Computed values

PBE0-1/3 run on C16H8Se3 (#19), constrained to the C16H8S3 lattice finished: calculated lowest direct bandgap = 4.653 eV
rVV10 run on C10H24P2O4 (#12), under 2 GPa finished: calculated lowest direct bandgap = 3.165 eV
DFT-HSE06 run on Hg3S2Se2Zn (#35), [100] axis strained uniaxially by -1% finished: calculated lowest direct bandgap = 0.635 eV
r²SCAN0 run on CaIn2O6Si (#9), -3.6% equibiaxial strain in (001) finished: calculated lowest direct bandgap = 5.035 eV
CAM-B3LYP run on Pd3ZnO6 (Cmmm), -1.5% uniaxial strain along [010] finished: calculated lowest direct bandgap = 4.069 eV, median energy of optical excitations = 7.072 eV
DFT-PBEsol run on Ruddlesden–Popper Li2Nb2O7Sr (#139) finished: calculated lowest direct bandgap = 1.977 eV
vdW-DF-cx run on AgCuS (#46) finished: calculated lowest direct bandgap = 0.553 eV [expt.: AgCuS (room-temperature orthorhombic (beta), Cmc21): band gap = 0.9 eV (optical diffuse reflectance)]
DFT-HSE06 run on Pb8S5SeTe2 (#10), [001] axis strained uniaxially by +3% finished: calculated lowest direct bandgap = 0.628 eV, E_strain = 3.785 meV per atom, σ (uniaxial, tension positive) = 1.622 GPa
DFT-r2SCAN run on Cd3Zn4SSe6 (Cm), +0.75% uniaxial strain along [010] finished: calculated lowest direct bandgap = 1.399 eV
DFT-HSE06 run on CsHS (#11) finished: calculated lowest direct bandgap = 4.206 eV
DFT-HSE06 run on BiO4Yb (#141), constrained to the YbVO4 lattice (remark: 4f levels left out) finished: calculated lowest direct bandgap = 2.709 eV
HISS+SOC run on CdHg3Te4 (I-42m), -1% biaxial strain in the (100) plane finished: calculated lowest direct bandgap = 0.342 eV, E_strain = 1.240 meV per atom, average in-plane normal stress (+ tensile, − compressive) = -0.545 GPa